compound; space group; functional; bulk modulus [GPa]; experiment
ilmenite FeTiO₃; R3̄, rhombohedral; vdW-DF2, under hydrostatic pressure; 150; bulk modulus 177 GPa (ilmenite, K' fixed at 4, high-pressure X-ray diffraction)
Cr2GaC; P63/mmc; r²SCAN0; 145; bulk modulus 188 GPa (powder, synchrotron XRD in a diamond anvil cell to 50 GPa)
rutile (TiO₂); -; optB86b-vdW; 221; bulk modulus 213 GPa (Hill average of measured elastic constants)
delafossite CuCrO₂; -; HSE06+D3, Reuss's bound, as under hydrostatic pressure; 168; bulk modulus 156.7 GPa (powder, high-pressure X-ray diffraction)